First-principles data

Calculations on the (201) face of monoclinic RhCo₂ [C2/m] with r2SCAN yield an E_vac − EF of 4.68 eV. With r2SCAN, we obtain for the (201) surface of K2Sn2O3 [I213] (remark: on (201), with the saddle 1.14 eV below the gas) a DFT-r2SCAN reaction barrier for NH₃ dissociation starting from the free molecule and clean surface of 0.00 eV. Calculations on orthorhombic Pt₂Ti [Immm] with r2SCAN with the RPA's correction yield a RPA-corrected average energy of a set of vacancies of 2.09 eV. Calculations on tetragonal GaMg₂AgTe₄ [I4̄2m] with r2SCAN+rVV10 yield a cell volume per atom of 31.8 Å^3/atom. Calculations on hexagonal AlTaZr₂C₂ [P6₃/mmc] with r2SCAN yield a shear modulus of 119 GPa and a Young's modulus E of 289 GPa. With r2SCAN+rVV10, we obtain for the (101) face of monoclinic Th₂Te₃Se [P2₁/m] a surface energy σ of 0.65 J m⁻². With r2SCAN, we obtain for PaNi5 [P6/mmm] (remark: the magnetic order is undecided) a site magnetic moment (max.) of 0.28 μB, a volume magnetization μ0M of 0.11 T and an absolute value of the spin polarization at EF of 56 %. Calculations on tetragonal MgSr₂O₂F₂ [I4/mmm] with r2SCAN yield a cell volume per atom of 14.8 Å^3/atom. With r2SCAN+U, we obtain for monoclinic FeCu₇Bi₂₄O₄₈ [C2] a density of 8.52 g/cm^3 and a decomposition energy (negative if stable) of 80 meV per atom. With r2SCAN, we obtain for cubic InCa₃O [Pm3̄m] a cell volume per atom of 23.0 Å^3/atom. Calculations on tetragonal AlCo₄FeMnSi [P4/mmm] with r2SCAN yield a density of 7.51 g/cm^3, a decomposition energy (negative if stable) of 10 meV per atom, a crystal binding energy relative to isolated atoms of 4.81 eV atom⁻¹ and a D(EF) of 0.24 per eV per atom. Calculations on orthorhombic Sr₂Si₅N₈ [Pmn2₁] with HSE06 yield a calculated direct band gap of 4.51 eV and a calculated Eg^SOC of 4.46 eV. As measured, it has an optical gap of 4.4 eV (approximate, reflection spectrum) and an optical gap of 4.68 eV (at an unstated temperature, by diffuse reflection, on a powder). With r2SCAN+rVV10, we obtain for LaN4 [I41/amd] a formation energy per atom of -0.50 eV atom⁻¹. With r2SCAN, we obtain for Pa3Zr2N5 [R-3m] a bulk modulus K of 236 GPa. With r2SCAN, we obtain for the (111) surface of TcIr3 [Pm-3m] a H₂O adsorption energy ΔE_ads in the molecular state from r2SCAN of -0.73 eV. With learned potential, on a structure that it relaxed and DFT didn't, we obtain for the (110) face of L21 AlNbCo₂ (slab: large) a machine-learning force field (MLFF) adsorption energy ΔE_ads of H at a geometry relaxed only with the MLFF of -0.91 eV, a machine-learning force field (MLFF) adsorption energy ΔE_ads of N at a geometry relaxed only with the MLFF of -1.84 eV and a MLIP-predicted adsorption energy difference (H minus N) at the MLIP-optimized geometry without DFT reoptimization of 0.93 eV. With r2SCAN, we obtain for PtSnGe [F-43m] a density of 10.43 g/cm^3, a decomposition energy (negative if stable) of 81 meV per atom, a crystal binding energy relative to isolated atoms of 4.60 eV atom⁻¹ and a D(EF) of 0.33 per eV per atom. With HSE06, we obtain for orthorhombic BeZn₄O₅ [Cmc2₁] a calculated electronic band gap of 3.26 eV. With r2SCAN, we obtain for tetragonal AlLiC [P4/nmm] a cell volume per atom of 11.3 Å^3/atom. Calculations on F on O's site in Cd4Ta2O9 [Cc] with a hydrogen-like model (on r2SCAN's band mass) (remark: a hydrogen-like estimate) yield a HSE06 energy separation between the deepest defect level and the nearest band edge of 0.01 eV and an EC − ED for F (HSE06) of 0.01 eV. Calculations on Na2Cu2MgSi2Se6 [C2] with r2SCAN+rVV10 yield a density of 4.18 g/cm^3, a decomposition energy (negative if stable) of 42 meV per atom and a crystal binding energy relative to isolated atoms of 3.72 eV atom⁻¹. Calculations on monoclinic ScSbSe₃ [C2/c] with r2SCAN+rVV10 yield a formation energy per atom of -1.11 eV atom⁻¹. With r2SCAN+U, we obtain for the (001) face of monoclinic copper(I) perrhenate (CuReO₄) [P2₁/c] a VBM depth below vacuum of 5.84 eV. With DD-r2SCANH with spin-orbit coupling, we obtain for Na8La10N2S17 [Cm] a calculated electronic band gap of 2.39 eV. With r2SCAN+rVV10, we obtain for CaLaAsTe [P42/mmc] a formation energy per atom of -1.84 eV atom⁻¹. Calculations on tetragonal SnSr₄NaSe₄ [I4̄] with r2SCAN yield a density of 4.34 g/cm^3, a decomposition energy (negative if stable) of 48 meV per atom and a crystal binding energy relative to isolated atoms of 4.07 eV atom⁻¹. Calculations on rhombohedral V₃Mg₃LiO₇ [R3] with r2SCAN yield a formation energy per atom of -2.65 eV atom⁻¹. Calculations on monoclinic CsSi₃P₂ [C2/m] with r2SCAN+rVV10 yield a shear modulus of 34 GPa and a Young's modulus E of 83 GPa. With r2SCAN+U, we obtain for monoclinic WCoRb₂Te₂O₁₂ [C2/m] a density of 5.69 g/cm^3 and a decomposition energy (negative if stable) of 18 meV per atom. With r2SCAN+U, we obtain for trigonal MoTa₂O₆ [P3̄1m] a shear modulus of 93 GPa and a Young's modulus E of 241 GPa. Calculations on the (001) face of orthorhombic Bi₂PtBa₅K [Immm] with r2SCAN+rVV10 yield an E_vac − EF of 2.18 eV. Calculations on Rh6InAl4Sn [P4/mmm] with r2SCAN yield a cell volume per atom of 14.3 Å^3/atom.